Relaxed structures from a DFT study of Nb on Be's site in BeO (P63mc)

They can include metastable forms and reference structures, such as a clean host or a free molecule. Learned potentials proposed many of the starting structures, and made any amorphous part.

A periodic cell (Be51NbO52, charge -3), relaxed in r2SCAN with forces of up to 0.11 eV/Å left:
104
Lattice="6.7271 6.991 0 -2.6908 9.3213 0 4.0363 2.3303 8.741" pbc="T T T"
Be -1.287 8.433 0.014
Be 5.32 11.02 0.032
Be 1.398 13.178 0.015
Be 1.345 3.525 0.066
Be -0.433 11.081 0.072
O 1.319 8.532 1.647
O 4.001 8.537 1.648
O 2.688 10.867 1.646
O 1.353 3.895 1.713
O 4.045 3.871 1.679
O -0.004 6.192 1.652
O 2.693 6.213 1.654
O 5.356 6.2 1.656
O -1.36 8.507 1.665
O -0.011 10.864 1.699
O 5.346 10.895 1.675
O 4.019 13.21 1.66
O 6.672 8.525 1.855
Be 1.321 10.092 2.145
Be 2.672 3.087 2.194
Be 1.345 5.425 2.166
Be 4.021 5.422 2.194
Be -0.012 7.75 2.178
Be 2.665 7.76 2.175
Be 5.358 7.764 2.198
Be -1.388 10.102 2.168
Be 4.023 10.089 2.183
Be 6.72 10.069 2.163
Be 2.684 12.413 2.191
Be 5.377 12.431 2.191
Be 4.018 14.76 2.188
O 2.657 3.08 3.823
O 1.338 5.44 3.826
O 4.021 5.422 3.831
O 8.058 7.732 3.848
O -0.009 7.752 3.828
O 2.672 7.762 3.824
O 1.338 10.079 3.814
O 4.021 10.082 3.829
O 2.688 12.41 3.824
O 5.38 12.423 3.829
O 4.02 14.746 3.822
O 5.337 7.75 3.854
O 6.7 10.105 3.853
Be -0.02 10.839 4.347
Be 1.315 3.881 4.351
Be 4.001 3.85 4.381
Be 2.683 6.203 4.382
Be 5.368 6.206 4.377
Be 1.331 8.538 4.367
Be 4.016 8.53 4.384
Be 6.71 8.534 4.353
Be 2.672 10.863 4.383
Be 5.363 10.864 4.376
Be 4.031 13.193 4.373
Be 6.727 13.196 4.378
Be 5.363 15.516 4.385
O 3.916 3.763 5.928
O 2.67 6.232 5.987
O 5.415 6.255 5.97
O 1.328 8.54 6.003
O 4.018 8.531 6.013
O 6.734 8.545 6.002
O 2.675 10.828 5.988
O 5.35 10.853 6.007
O 8.007 10.881 5.976
O 4.083 13.19 5.968
O 6.745 13.201 6.005
O 5.379 15.504 6.002
O 6.694 17.79 5.97
Be 9.303 10.019 6.483
Be 1.337 10.113 6.541
Be 8.049 7.711 6.555
Be 2.675 7.765 6.564
Be 5.393 7.77 6.588
Be 4.005 10.086 6.569
Be 6.69 10.089 6.56
Be 5.394 12.415 6.593
Be 8.109 12.416 6.552
Be 2.742 12.518 6.643
Be 3.95 14.688 6.627
Be 6.713 14.746 6.552
Be 4.13 5.518 6.665
O 9.005 9.841 8.075
O 3.077 12.098 8.147
O 6.915 5.479 8.197
O 3.968 6.048 8.163
O 8.057 7.678 8.209
O 2.6 7.894 8.206
O 5.45 7.868 8.168
O 4.058 9.985 8.208
O 6.652 10.094 8.204
O 5.553 12.359 8.157
O 8.134 12.409 8.208
O 6.773 14.746 8.208
O 8.033 17.117 8.204
Nb 4.021 3.974 8.285
Be 4.087 8.474 8.706
Be 6.724 8.53 8.713
Be 9.334 8.485 8.739
Be 7.972 10.834 8.73
Be 5.342 10.89 8.701
Be 6.732 13.177 8.716
Be 8.04 15.584 8.737

A periodic cell (Be51NbO52, charge -2, atomic moments summing to 0.6 μB), relaxed in r2SCAN with forces of up to 0.46 eV/Å left:
104
Lattice="6.7271 6.991 0 -2.6908 9.3213 0 4.0363 2.3303 8.741" pbc="T T T"
Be 1.397 4.01 0.042
Be 0.012 6.226 0.007
Be 5.385 6.217 0.027
Be 2.727 6.266 0.004
Be 3.924 8.541 0.034
Be -1.39 8.583 0.027
Be 1.286 8.565 0.008
Be 0.124 10.878 0.043
Be 2.758 10.885 0.023
Be 5.396 11.003 0.048
Be 1.342 13.19 0.019
Be 4.015 13.229 0.021
O 1.371 3.925 1.686
O 4.045 3.89 1.679
O 0.008 6.226 1.677
O 2.704 6.248 1.672
O 5.375 6.221 1.69
O -1.342 8.547 1.695
O 1.333 8.566 1.677
O 4.022 8.57 1.68
O 0.029 10.895 1.687
O 2.714 10.89 1.677
O 5.384 10.915 1.693
O 4.036 13.223 1.682
O 6.738 8.586 1.843
Be 2.693 3.119 2.208
Be 1.358 5.468 2.207
Be 4.042 5.459 2.202
Be -0.005 7.785 2.205
Be 2.689 7.793 2.21
Be 5.411 7.799 2.187
Be -1.361 10.122 2.193
Be 1.357 10.113 2.21
Be 4.055 10.115 2.213
Be 6.739 10.112 2.21
Be 2.701 12.444 2.21
Be 5.388 12.457 2.217
Be 4.036 14.785 2.204
O 2.679 3.114 3.834
O 1.354 5.468 3.846
O 4.036 5.462 3.835
O 1.357 10.11 3.845
O 2.701 12.438 3.839
O 4.039 14.777 3.849
O 0.005 7.781 3.859
O 2.692 7.794 3.853
O 5.371 7.784 3.872
O 8.084 7.767 3.868
O 4.049 10.112 3.855
O 6.725 10.14 3.877
O 5.392 12.452 3.858
Be 1.343 3.909 4.388
Be 4.029 3.9 4.382
Be 2.699 6.237 4.391
Be 5.385 6.236 4.389
Be 1.347 8.564 4.397
Be 4.044 8.558 4.401
Be 6.733 8.566 4.376
Be -0.002 10.879 4.382
Be 2.697 10.89 4.394
Be 5.385 10.898 4.404
Be 4.038 13.227 4.393
Be 6.739 13.224 4.4
Be 5.382 15.549 4.399
O 4.008 3.904 5.932
O 2.682 6.262 6.009
O 5.419 6.253 6.012
O 9.404 8.515 5.992
O 1.34 8.56 6.027
O 4.042 8.555 6.045
O 6.74 8.573 6.037
O 2.698 10.853 6.005
O 5.366 10.899 6.044
O 8.038 10.912 5.999
O 4.072 13.229 6.006
O 6.749 13.221 6.038
O 5.384 15.531 6.041
Be 4.06 5.504 6.611
Be 2.683 7.796 6.583
Be 5.402 7.794 6.584
Be 8.075 7.764 6.587
Be 4.023 10.111 6.598
Be 6.719 10.129 6.582
Be 9.368 10.059 6.57
Be 1.34 10.151 6.583
Be 2.708 12.419 6.623
Be 8.124 12.43 6.574
Be 5.397 12.452 6.585
Be 4.015 14.748 6.581
Be 6.735 14.771 6.574
O 8.923 9.868 8.12
O 6.728 5.435 8.239
O 4.074 5.975 8.181
O 8.042 7.683 8.231
O 2.637 7.86 8.23
O 5.457 7.873 8.229
O 4.03 10.048 8.232
O 6.616 10.148 8.229
O 3.167 12.247 8.168
O 8.143 12.439 8.234
O 5.516 12.457 8.232
O 6.732 14.75 8.231
O 8.042 17.035 8.209
Nb 3.995 3.866 8.284

A periodic cell (Be51NbO52, charge -2, atomic moments summing to 0.7 μB), relaxed in r2SCAN with forces of up to 0.18 eV/Å left:
104
Lattice="6.7271 6.991 0 -2.6908 9.3213 0 4.0363 2.3303 8.741" pbc="T T T"
Be 1.373 3.985 0.024
Be 5.296 6.143 0.025
Be -1.277 8.471 0.035
Be 3.936 8.525 0.033
Be 0.11 10.828 0.026
Be 5.364 10.989 0.037
O 4.034 3.872 1.636
O 2.689 6.234 1.635
O 2.704 10.865 1.639
O 4.04 13.217 1.64
O 1.355 3.907 1.663
O 0.005 6.208 1.657
O 5.379 6.203 1.664
O -1.338 8.52 1.684
O 1.332 8.544 1.657
O 4.014 8.552 1.683
O 0.021 10.859 1.664
O 5.369 10.899 1.685
O 6.728 8.55 1.914
Be 2.71 12.417 2.143
Be 2.671 3.088 2.155
Be 1.352 5.445 2.19
Be 4.029 5.452 2.153
Be 0.002 7.761 2.206
Be 2.682 7.774 2.198
Be 5.389 7.776 2.21
Be -1.356 10.097 2.211
Be 1.354 10.094 2.192
Be 4.044 10.098 2.2
Be 6.727 10.095 2.211
Be 5.384 12.44 2.2
Be 4.032 14.764 2.194
O 2.73 12.405 3.744
O 2.652 3.08 3.757
O 1.353 5.447 3.825
O 4.026 5.47 3.752
O 2.678 7.781 3.838
O 1.354 10.097 3.825
O 4.046 10.095 3.84
O 5.395 12.439 3.838
O 4.032 14.755 3.831
O 8.089 7.737 3.873
O 0.005 7.761 3.851
O 5.353 7.758 3.872
O 6.721 10.129 3.872
Be 4.034 3.877 4.177
Be 1.353 3.886 4.371
Be 2.698 6.217 4.367
Be 5.365 6.206 4.374
Be 4.031 8.542 4.387
Be 6.726 8.545 4.354
Be 1.343 8.556 4.391
Be -0.001 10.875 4.373
Be 2.696 10.881 4.364
Be 5.383 10.884 4.387
Be 4.031 13.201 4.365
Be 6.742 13.201 4.391
Be 5.375 15.523 4.397
O 4.043 3.878 5.665
O 2.683 6.245 5.981
O 5.393 6.224 5.99
O 4.032 8.543 6.027
O 6.73 8.549 6.016
O 9.403 8.522 5.987
O 1.334 8.565 6.027
O 2.701 10.851 5.979
O 5.373 10.878 6.026
O 8.054 10.885 5.986
O 4.066 13.195 5.98
O 6.752 13.203 6.027
O 5.367 15.507 6.033
Be 5.384 7.755 6.546
Be 8.073 7.757 6.544
Be 6.738 10.105 6.547
Be 2.61 12.472 6.544
Be 2.771 3.157 6.551
Be 4.033 5.337 6.555
Be 2.681 7.772 6.554
Be 4.024 10.103 6.557
Be 1.34 10.176 6.558
Be 5.391 12.434 6.551
Be 8.149 12.397 6.562
Be 3.972 14.709 6.561
Be 6.728 14.758 6.551
O 6.703 5.396 8.225
O 4.036 5.914 8.2
O 8.025 7.674 8.202
O 5.434 7.831 8.198
O 2.634 7.856 8.208
O 9.001 9.864 8.199
O 4.061 10.021 8.209
O 6.647 10.118 8.201
O 3.105 12.185 8.187
O 5.491 12.432 8.204
O 8.12 12.428 8.226
O 6.731 14.758 8.209
O 8.056 17.13 8.221
Nb 4.037 3.883 8.357
Be 4.051 8.522 8.731
Be 6.736 8.573 8.72
Be 5.356 10.872 8.731
Be 6.78 13.2 8.733
Be 5.355 15.492 8.727
Be 8.053 15.584 8.733

A periodic cell (Be51NbO52, charge -2, atomic moments summing to 0.7 μB), relaxed in r2SCAN with forces of up to 0.11 eV/Å left:
104
Lattice="6.7271 6.991 0 -2.6908 9.3213 0 4.0363 2.3303 8.741" pbc="T T T"
Be 1.276 3.576 0.082
Be -0.466 11.004 0.182
Nb -0.061 1.552 0.416
O 4.053 3.893 1.644
O 0.009 6.217 1.642
O 2.711 6.234 1.637
O 5.384 6.238 1.639
O -1.32 8.5 1.642
O 1.353 8.539 1.637
O 4.032 8.546 1.629
O 2.744 10.876 1.642
O 5.392 10.913 1.645
O 4.029 13.223 1.638
O 1.385 3.955 1.752
O 0.149 10.898 1.753
Be -1.254 10.124 2.108
Be 2.716 3.118 2.217
Be 4.036 5.432 2.161
Be 1.366 5.479 2.176
Be 0.012 7.763 2.167
Be 2.68 7.778 2.152
Be 1.412 10.091 2.172
Be 4.071 10.105 2.166
Be 2.699 12.426 2.163
Be 5.382 12.458 2.164
Be 4.048 14.777 2.166
O 6.593 8.609 2.346
Be 6.748 10.227 2.312
Be 5.252 7.729 2.351
O 4.027 5.421 3.816
O 1.35 5.483 3.827
O 0.005 7.763 3.823
O 2.679 7.783 3.811
O 1.386 10.078 3.824
O 4.063 10.091 3.821
O 2.695 12.424 3.815
O 5.375 12.454 3.814
O 4.031 14.77 3.811
O 2.694 3.113 3.86
O 8.141 7.728 3.87
O 6.731 10.235 3.946
O 5.261 7.699 3.954
Be 6.729 8.552 4.214
Be 2.683 6.237 4.339
Be 0.021 10.848 4.346
Be 2.706 10.854 4.338
Be 4.043 13.221 4.345
Be 1.356 3.939 4.388
Be 4.033 3.877 4.36
Be 5.37 6.181 4.399
Be 1.34 8.541 4.358
Be 4.001 8.546 4.417
Be 5.37 10.914 4.406
Be 6.724 13.218 4.366
Be 5.39 15.536 4.365
O 2.686 10.832 5.949
O 4.028 3.882 5.99
O 2.66 6.242 5.952
O 5.398 6.192 5.998
O 1.33 8.535 6.003
O 4.012 8.542 6.037
O 6.725 8.542 5.984
O 5.348 10.879 6.026
O 8.057 10.908 5.995
O 4.049 13.209 5.959
O 6.716 13.21 6
O 5.38 15.516 6.007
O 6.733 17.831 5.968
Be 2.653 3.077 6.473
Be 4.018 5.473 6.487
Be 8.051 7.756 6.517
Be 1.339 10.093 6.523
Be 6.709 10.085 6.529
Be 2.716 12.399 6.465
Be 8.063 12.442 6.533
Be 2.674 7.771 6.556
Be 5.391 7.751 6.574
Be 4.023 10.092 6.566
Be 5.365 12.43 6.604
Be 4.034 14.734 6.562
Be 6.713 14.75 6.55
O 3.957 5.7 8.007
O 9.167 9.925 8.002
O 2.831 12.25 7.979
O 6.752 5.427 8.171
O 8.039 7.703 8.183
O 2.644 7.815 8.197
O 5.385 7.794 8.193
O 4.037 10.056 8.198
O 6.685 10.079 8.183
O 5.471 12.379 8.18
O 8.07 12.436 8.17
O 6.724 14.75 8.196
O 8.044 17.077 8.173
Be 4.059 8.519 8.714
Be 6.697 8.518 8.701
Be 9.359 8.506 8.664
Be 2.706 10.859 8.691
Be 5.367 10.894 8.702
Be 8.033 10.852 8.65
Be 6.703 13.181 8.713
Be 9.395 13.243 8.682
Be 5.353 15.494 8.718
Be 8.048 15.548 8.723

A periodic cell (Be51NbO52, charge -4, atomic moments summing to 0.7 μB), relaxed in r2SCAN with forces of up to 0.31 eV/Å left:
104
Lattice="6.7271 6.991 0 -2.6908 9.3213 0 4.0363 2.3303 8.741" pbc="T T T"
Be 1.292 3.587 0.073
Be 5.682 6.483 0.138
Be -1.69 8.886 0.169
Be -0.478 11.023 0.166
Nb -0.054 1.606 0.335
O 0.038 6.191 1.644
O 2.726 6.226 1.647
O 1.379 8.523 1.646
O 4.053 8.539 1.611
O 2.757 10.854 1.64
O 5.416 10.884 1.616
O 4.053 13.179 1.645
O 0.144 10.866 1.749
O 1.366 13.163 1.65
O 1.445 3.973 1.771
O 5.345 6.081 1.768
O -1.276 8.415 1.752
Be -1.32 10.079 1.985
Be 2.719 7.766 2.143
Be 4.095 10.079 2.15
Be 5.414 12.432 2.148
Be 2.728 3.078 2.209
Be 4.021 5.375 2.176
Be 1.392 5.478 2.174
Be 0.048 7.732 2.174
Be 5.378 7.662 2.197
Be 1.409 10.068 2.164
Be 6.817 10.184 2.24
Be 2.712 12.405 2.154
Be 4.065 14.729 2.208
O 6.686 8.596 2.339
O 4.017 5.394 3.844
O 1.365 5.482 3.828
O 0.046 7.742 3.846
O 2.707 7.775 3.807
O 1.405 10.062 3.821
O 4.086 10.08 3.804
O 2.711 12.406 3.814
O 5.399 12.439 3.802
O 4.056 14.74 3.843
O 2.709 3.091 3.861
O 5.293 7.685 3.913
O 8.16 7.703 3.92
O 6.748 10.234 3.921
Be 6.754 8.529 4.126
Be 2.695 6.231 4.336
Be 2.725 10.832 4.336
Be 4.068 13.206 4.341
Be 1.363 3.928 4.367
Be 4.041 3.86 4.364
Be 5.39 6.18 4.374
Be 1.368 8.532 4.364
Be 4.048 8.525 4.392
Be 0.025 10.824 4.354
Be 5.396 10.897 4.393
Be 6.744 13.208 4.371
Be 5.419 15.528 4.377
O 2.662 6.249 5.937
O 2.703 10.826 5.934
O 4.083 13.207 5.935
O 4.041 3.882 5.983
O 5.429 6.194 5.976
O 1.353 8.535 6.002
O 4.035 8.533 6.019
O 6.738 8.547 5.988
O 5.367 10.88 6.007
O 8.06 10.919 5.964
O 6.734 13.208 6.001
O 5.409 15.507 6.016
O 6.761 17.833 5.969
Be 2.747 12.394 6.434
Be 2.647 3.072 6.465
Be 4.04 5.493 6.458
Be 6.718 10.074 6.528
Be 8.078 12.44 6.524
Be 2.699 7.783 6.554
Be 5.422 7.757 6.58
Be 8.074 7.769 6.575
Be 1.356 10.101 6.558
Be 4.035 10.096 6.607
Be 5.381 12.419 6.603
Be 4.063 14.734 6.557
Be 6.733 14.755 6.559
O 3.97 5.792 7.944
O 2.918 12.3 7.911
O 9.101 9.966 7.954
O 6.78 5.425 8.155
O 8.005 7.686 8.175
O 2.653 7.84 8.19
O 5.404 7.791 8.199
O 4.113 10.042 8.176
O 6.686 10.084 8.178
O 5.515 12.37 8.168
O 8.097 12.448 8.161
O 6.745 14.745 8.198
O 8.055 17.055 8.16
Be 8.015 10.843 8.637
Be 9.417 13.288 8.65
Be 6.743 8.504 8.684
Be 4.085 8.566 8.696
Be 5.35 10.877 8.688
Be 6.723 13.182 8.708
Be 5.369 15.53 8.703
Be 8.063 15.58 8.72

A periodic cell (Be51NbO52, charge +3), relaxed in HSE06 with forces of up to 0.11 eV/Å left:
104
Lattice="6.7271 6.991 0 -2.6908 9.3213 0 4.0363 2.3303 8.741" pbc="T T T"
Be 1.466 4.011 0.041
Be 5.312 6.052 0.041
Be 0.015 6.209 0.004
Be 2.688 6.232 0.006
Be -1.294 8.377 0.039
Be 1.331 8.533 0.004
Be 3.864 8.586 0.039
Be 0.176 10.896 0.042
Be 2.71 10.889 0.007
Be 5.277 11.016 0.039
Be 1.348 13.182 0.008
Be 4.016 13.214 0.007
O 0.002 6.213 1.647
O -1.343 8.539 1.647
O 1.341 8.544 1.648
O 4.029 8.548 1.647
O 5.384 10.888 1.647
O 1.352 3.888 1.654
O 4.03 3.875 1.665
O 2.694 6.218 1.655
O 5.368 6.209 1.654
O 6.727 8.545 1.681
O 0.009 10.87 1.654
O 2.703 10.877 1.653
O 4.03 13.214 1.652
Be 2.697 3.105 2.204
Be 4.012 5.425 2.195
Be 1.347 5.467 2.197
Be 0.02 7.75 2.203
Be 2.665 7.766 2.2
Be 1.376 10.083 2.197
Be 4.033 10.107 2.208
Be 2.698 12.425 2.186
Be 5.381 12.459 2.2
Be 4.036 14.749 2.205
Be 5.269 7.71 2.257
Be -1.237 10.029 2.258
Be 6.725 10.227 2.257
O 1.343 5.442 3.828
O 0.001 7.767 3.836
O 2.69 7.772 3.832
O 5.377 7.766 3.837
O 8.078 7.761 3.838
O 1.347 10.093 3.828
O 4.04 10.096 3.833
O 6.726 10.106 3.837
O 5.385 12.43 3.831
O 4.041 14.761 3.83
O 2.695 3.108 3.863
O 4.036 5.43 3.862
O 2.687 12.43 3.86
Be 4.04 3.882 4.245
Be 2.668 6.233 4.35
Be 2.692 10.848 4.348
Be 4.061 13.214 4.348
Be 1.33 3.907 4.36
Be 5.405 6.217 4.359
Be 1.342 8.541 4.37
Be 4.026 8.549 4.379
Be 6.728 8.547 4.373
Be 0.009 10.85 4.36
Be 5.369 10.884 4.379
Be 6.726 13.211 4.37
Be 5.389 15.52 4.38
O 2.678 6.233 6.002
O 5.402 6.225 6.003
O 4.039 8.539 6.02
O 9.41 8.525 6.004
O 1.339 8.551 6.021
O 6.732 8.551 6.013
O 2.691 10.853 6.001
O 5.374 10.878 6.02
O 8.053 10.888 6.003
O 4.058 13.21 6.002
O 6.735 13.209 6.021
O 5.38 15.528 6.024
O 4.036 3.884 6.251
Be 2.591 3.053 6.39
Be 4.037 5.551 6.388
Be 2.789 12.37 6.384
Be 8.053 7.744 6.543
Be 2.68 7.798 6.541
Be 5.392 7.791 6.542
Be 1.34 10.084 6.533
Be 4.05 10.078 6.541
Be 6.701 10.098 6.541
Be 5.413 12.425 6.542
Be 8.064 12.444 6.532
Be 4.053 14.758 6.535
Be 6.729 14.759 6.55
O 6.707 5.409 8.216
O 4.042 5.668 8.163
O 8.04 7.722 8.209
O 2.667 7.818 8.205
O 5.404 7.797 8.203
O 9.214 9.983 8.161
O 4.05 10.065 8.2
O 6.69 10.1 8.2
O 2.892 12.314 8.163
O 5.438 12.424 8.207
O 8.108 12.423 8.212
O 6.727 14.76 8.214
O 8.059 17.123 8.214
Nb 4.033 3.883 8.558

A periodic cell (Be51NbO52, charge +2, net moment 1 μB), relaxed in HSE06 with forces of up to 0.20 eV/Å left:
104
Lattice="6.7271 6.991 0 -2.6908 9.3213 0 4.0363 2.3303 8.741" pbc="T T T"
Be 1.43 3.99 0.029
Be 5.293 6.059 0.038
Be 0.014 6.214 0.003
Be 2.681 6.224 0.007
Be -1.283 8.431 0.025
Be 1.328 8.539 0.004
Be 3.864 8.566 0.034
Be 0.148 10.879 0.031
Be 2.722 10.889 0.009
Be 5.33 10.999 0.024
Be 1.34 13.171 0.009
Be 4.022 13.223 0.008
O 0.003 6.215 1.647
O -1.343 8.546 1.643
O 1.341 8.546 1.649
O 4.029 8.547 1.649
O 5.389 10.884 1.643
O 1.351 3.885 1.657
O 4.033 3.875 1.665
O 2.694 6.217 1.657
O 5.369 6.209 1.656
O 6.724 8.542 1.749
O 0.007 10.872 1.657
O 2.705 10.879 1.654
O 4.033 13.215 1.653
Be 2.695 3.104 2.199
Be 4.018 5.427 2.199
Be 1.345 5.453 2.192
Be 0.011 7.761 2.197
Be 2.673 7.767 2.199
Be -1.302 10.066 2.238
Be 1.364 10.09 2.192
Be 4.04 10.106 2.199
Be 6.724 10.152 2.236
Be 2.697 12.428 2.188
Be 5.386 12.446 2.193
Be 4.039 14.756 2.196
Be 5.321 7.739 2.252
O 1.345 5.443 3.828
O 0.002 7.768 3.835
O 2.69 7.772 3.833
O 5.374 7.765 3.85
O 8.079 7.761 3.847
O 1.35 10.095 3.828
O 4.042 10.098 3.832
O 6.726 10.108 3.845
O 5.387 12.431 3.829
O 4.042 14.762 3.827
O 2.697 3.11 3.866
O 4.037 5.428 3.862
O 2.688 12.433 3.858
Be 4.041 3.883 4.3
Be 4.059 13.214 4.349
Be 1.328 3.904 4.355
Be 2.675 6.229 4.354
Be 5.402 6.216 4.363
Be 1.343 8.544 4.369
Be 4.029 8.548 4.377
Be 6.729 8.548 4.374
Be 0.007 10.851 4.355
Be 2.694 10.856 4.35
Be 5.374 10.884 4.373
Be 6.729 13.211 4.367
Be 5.388 15.525 4.375
O 2.68 6.238 6.001
O 5.409 6.229 6
O 4.04 8.54 6.02
O 9.407 8.52 6
O 1.34 8.556 6.022
O 6.733 8.552 6.018
O 2.694 10.852 5.999
O 5.373 10.881 6.019
O 8.047 10.889 5.999
O 4.067 13.211 5.995
O 6.743 13.21 6.021
O 5.383 15.525 6.021
O 4.033 3.881 6.222
Be 2.577 3.044 6.406
Be 2.812 12.364 6.45
Be 4.043 5.573 6.457
Be 8.052 7.739 6.546
Be 2.68 7.799 6.545
Be 5.396 7.79 6.547
Be 1.341 10.095 6.536
Be 4.048 10.08 6.544
Be 6.696 10.1 6.545
Be 5.417 12.43 6.545
Be 8.075 12.442 6.536
Be 4.052 14.756 6.541
Be 6.732 14.761 6.551
O 4.068 5.712 8.138
O 2.95 12.316 8.137
O 6.716 5.411 8.212
O 8.029 7.703 8.208
O 2.666 7.825 8.204
O 5.404 7.803 8.204
O 9.123 9.932 8.154
O 4.051 10.066 8.199
O 6.669 10.098 8.202
O 5.454 12.428 8.207
O 8.122 12.415 8.21
O 6.734 14.762 8.212
O 8.058 17.141 8.212
Nb 3.97 3.841 8.493

A periodic cell (Be51NbO52, charge +1, net moment 2 μB), relaxed in HSE06 with forces of up to 0.28 eV/Å left:
104
Lattice="6.7271 6.991 0 -2.6908 9.3213 0 4.0363 2.3303 8.741" pbc="T T T"
Be 1.403 3.995 0.018
Be 5.289 6.109 0.019
Be 0.011 6.21 0.001
Be 2.688 6.226 0.005
Be -1.275 8.444 0.013
Be 1.335 8.536 0
Be 3.91 8.537 0.013
Be 0.136 10.849 0.018
Be 2.732 10.882 0.009
Be 5.34 11.003 0.014
Be 1.33 13.17 0.008
Be 4.011 13.237 0.008
O 0.001 6.214 1.649
O -1.344 8.543 1.645
O 1.342 8.545 1.648
O 4.033 8.546 1.646
O 5.387 10.887 1.647
O 1.349 3.886 1.655
O 4.031 3.874 1.661
O 2.695 6.217 1.658
O 5.367 6.212 1.655
O 0.006 10.87 1.655
O 2.703 10.879 1.656
O 4.028 13.214 1.656
O 6.726 8.545 1.821
Be 2.693 3.103 2.199
Be 1.345 5.449 2.19
Be 4.025 5.427 2.201
Be 0.007 7.764 2.193
Be 2.683 7.769 2.191
Be 5.357 7.759 2.237
Be -1.326 10.082 2.236
Be 1.359 10.09 2.189
Be 4.043 10.101 2.188
Be 6.726 10.124 2.236
Be 2.689 12.43 2.195
Be 5.383 12.442 2.19
Be 4.033 14.762 2.187
O 1.345 5.443 3.827
O 0.001 7.766 3.835
O 2.688 7.773 3.83
O 1.349 10.094 3.826
O 4.044 10.095 3.829
O 5.385 12.432 3.829
O 4.039 14.764 3.825
O 2.695 3.108 3.861
O 4.034 5.424 3.861
O 5.367 7.762 3.859
O 8.084 7.755 3.858
O 6.724 10.116 3.857
O 2.685 12.432 3.859
Be 2.694 10.857 4.348
Be 4.051 13.214 4.349
Be 1.333 3.9 4.363
Be 4.035 3.88 4.375
Be 2.678 6.227 4.352
Be 5.393 6.216 4.363
Be 1.342 8.545 4.366
Be 4.03 8.544 4.375
Be 6.728 8.547 4.368
Be 0.005 10.857 4.362
Be 5.376 10.883 4.374
Be 6.73 13.209 4.366
Be 5.386 15.526 4.376
O 2.673 6.243 5.991
O 5.408 6.229 5.998
O 4.037 8.539 6.021
O 9.407 8.516 5.997
O 1.335 8.556 6.018
O 6.733 8.552 6.018
O 2.694 10.843 5.989
O 5.37 10.881 6.019
O 8.045 10.891 5.997
O 4.07 13.209 5.989
O 6.741 13.208 6.017
O 5.378 15.519 6.022
O 4.037 3.883 6.169
Be 4.037 5.571 6.481
Be 8.055 7.739 6.547
Be 2.674 7.799 6.548
Be 5.396 7.787 6.547
Be 9.301 10.033 6.481
Be 1.338 10.1 6.542
Be 4.045 10.079 6.548
Be 6.702 10.102 6.546
Be 2.809 12.36 6.475
Be 5.415 12.429 6.548
Be 8.079 12.437 6.542
Be 4.041 14.749 6.544
Be 6.728 14.758 6.554
O 4.041 5.794 8.118
O 9.103 9.916 8.118
O 3.002 12.254 8.115
O 6.698 5.398 8.211
O 8.025 7.696 8.206
O 2.65 7.843 8.204
O 5.412 7.815 8.202
O 4.062 10.047 8.2
O 6.669 10.098 8.2
O 5.47 12.427 8.206
O 8.121 12.421 8.208
O 6.727 14.759 8.211
O 8.057 17.136 8.21
Nb 4.039 3.885 8.495

A periodic cell (Be51NbO52, net moment 3 μB), relaxed in HSE06 with forces of up to 0.22 eV/Å left:
104
Lattice="6.7271 6.991 0 -2.6908 9.3213 0 4.0363 2.3303 8.741" pbc="T T T"
Be 1.41 3.983 0.006
Be 5.299 6.109 0.01
Be -1.317 8.504 0
Be 3.904 8.5 0.001
Be 0.082 10.853 0.003
Be 2.746 10.869 0.005
Be 5.388 11.016 0.003
Be 1.336 13.146 0.007
Be 4.013 13.237 0.003
O 0.005 6.214 1.649
O 4.032 8.542 1.642
O 5.394 10.891 1.646
O 1.361 3.894 1.661
O 4.036 3.865 1.666
O 2.702 6.218 1.658
O 5.368 6.201 1.662
O -1.343 8.543 1.652
O 1.341 8.545 1.651
O 0.009 10.87 1.659
O 2.711 10.873 1.655
O 4.03 13.212 1.657
O 6.716 8.553 1.881
Be 2.692 3.098 2.196
Be 1.351 5.447 2.184
Be 4.032 5.422 2.197
Be 0.001 7.767 2.185
Be 2.687 7.769 2.187
Be 5.368 7.756 2.234
Be -1.34 10.091 2.22
Be 1.354 10.093 2.181
Be 4.053 10.097 2.183
Be 6.736 10.119 2.233
Be 2.693 12.426 2.194
Be 5.386 12.442 2.186
Be 4.037 14.766 2.183
O 1.349 5.446 3.827
O 0.003 7.763 3.833
O 2.69 7.774 3.829
O 1.353 10.093 3.821
O 4.045 10.096 3.829
O 5.386 12.433 3.829
O 4.043 14.76 3.825
O 2.695 3.106 3.859
O 4.035 5.424 3.858
O 5.364 7.76 3.867
O 8.086 7.75 3.86
O 6.724 10.123 3.868
O 2.685 12.431 3.856
Be 1.337 3.899 4.364
Be 4.031 3.881 4.393
Be 2.684 6.227 4.356
Be 5.396 6.215 4.363
Be 1.343 8.544 4.364
Be 4.034 8.544 4.379
Be 6.732 8.547 4.366
Be 0.004 10.854 4.359
Be 2.694 10.861 4.355
Be 5.376 10.885 4.378
Be 4.049 13.213 4.355
Be 6.733 13.207 4.368
Be 5.388 15.525 4.376
O 2.676 6.245 5.989
O 5.426 6.235 5.988
O 1.34 8.547 6.009
O 4.04 8.543 6.024
O 6.74 8.554 6.02
O 2.689 10.846 5.989
O 5.364 10.882 6.022
O 8.039 10.893 5.992
O 4.068 13.212 5.986
O 6.743 13.204 6.019
O 5.387 15.514 6.02
O 6.72 17.821 5.984
O 4.021 3.889 6.142
Be 4.055 5.589 6.507
Be 9.279 10.008 6.498
Be 1.338 10.093 6.546
Be 2.794 12.372 6.513
Be 8.089 12.432 6.546
Be 8.061 7.732 6.56
Be 2.68 7.798 6.553
Be 5.404 7.79 6.561
Be 4.035 10.087 6.562
Be 6.698 10.104 6.553
Be 5.407 12.432 6.56
Be 4.047 14.749 6.552
Be 6.734 14.753 6.555
O 4.086 5.902 8.09
O 9.002 9.826 8.084
O 3.013 12.263 8.101
O 6.725 5.407 8.204
O 8.024 7.65 8.211
O 5.438 7.846 8.209
O 2.646 7.858 8.203
O 4.04 10.056 8.206
O 6.633 10.113 8.203
O 5.476 12.434 8.211
O 8.157 12.401 8.21
O 6.741 14.741 8.21
O 8.049 17.102 8.196
Nb 3.942 3.909 8.508
Be 4.054 8.549 8.736
Be 6.744 8.56 8.739
Be 5.344 10.878 8.739
